First-principles data

## CrFeB4 [No. 187]
LDA results
remark: doubtful: it includes the strain energy of another functional's geometry
formation energy per atom: -0.31 eV/atom

## CuBiO2 [No. 99]
MACE-MPA-0 (machine-learned potential) results
formation energy per atom: -0.88 eV/atom

## Li2AuSn [F-43m]
r²SCAN results
formation energy per atom: -0.56 eV/atom

## SrPb [No. 63]
r²SCAN results
formation energy per atom: -0.73 eV/atom

## Zr2NbN3 [No. 65]
PBEsol results
remark: doubtful: it includes the strain energy of another functional's geometry
formation energy per atom: -1.70 eV/atom

## PbTi2SnO6 [No. 123]
r²SCAN+rVV10 results
remark: doubtful: it includes the strain energy of another functional's geometry
formation energy per atom: -2.56 eV/atom

## Sb2FeAlO6 [C2/m]
PBE results
remark: doubtful: it includes the strain energy of another functional's geometry
formation energy per atom: -1.40 eV/atom

## fluorite-type PtAl2 [No. 225]
MS2 results
formation energy per atom: -0.83 eV/atom
expt.: formation enthalpy -0.8706 eV/atom (quoted from the de Boer and Pretorius compilations)

## Pt6GeSi2 [No. 174]
rev-vdW-DF2 results
formation energy per atom: -0.47 eV/atom

## HfZr2TiN4 [No. 44]
PBE results
formation energy per atom: -1.66 eV/atom

## PdAuSn8 [No. 21]
LAK results
remark: doubtful: it includes the strain energy of another functional's geometry
formation energy per atom: 0.15 eV/atom

## WMoO6 [No. 35]
r²SCAN results
formation energy per atom: -2.21 eV/atom